Computed values

With r²SCAN+rVV10, we obtain for Ba₃As₂S₈ in No. 166 a volume of 26.3 Å^3/atom.
Calculations on Na2ZrGe2O7 in P-1 with r2SCAN yield a volume of 13.4 Å^3/atom.
Calculations on ZrPdZn2 in Pmmn with r2SCAN yield a volume of 15.9 Å^3/atom.
Calculations on C₄H₁₆CoN₁₁O₃ in No. 15 with r²SCAN+rVV10 yield a volume of 8.2 Å^3/atom. Measurements on it find a volume of 8.48 Å³/atom (153 K, diffraction).
With r²SCAN+rVV10, we obtain for FrSeH in No. 87 a volume of 29.2 Å^3/atom.
With r²SCAN+rVV10, we obtain for YZrBi in P4/nmm a volume of 26.4 Å^3/atom.
With r2SCAN, we obtain for Sr₂YMg₉ in No. 166 a volume of 28.0 Å^3/atom.
With r2SCAN, we obtain for SrZnP14 in Pnma a volume of 20.9 Å^3/atom.
Calculations on C₅H₉N₂O₈Yb in No. 20 with r²SCAN+rVV10 yield a volume of 9.9 Å^3/atom. Experimentally, C5H9N2O8Yb (C2221) has a volume of 10.16 Å³/atom (296 K, diffraction).
Calculations on MoNiPd in No. 44 with r2SCAN yield a volume of 13.5 Å^3/atom.
With r2SCAN, we obtain for Ba₂Ni₅Zn₁₂ in No. 166 a volume of 16.0 Å^3/atom.
Calculations on ScZr in No. 12 with r2SCAN yield a volume of 23.9 Å^3/atom.
With r2SCAN, we obtain for V2FeRuAs2 in Pm a volume of 14.7 Å^3/atom.
Calculations on CaNp₄O₁₂ in No. 12 with r2SCAN yield a volume of 16.3 Å^3/atom.
With r2SCAN, we obtain for SrAgIn₅ in No. 123 a volume of 26.3 Å^3/atom.
Calculations on BaSrCaWO6 in P-1 with r2SCAN yield a volume of 14.4 Å^3/atom.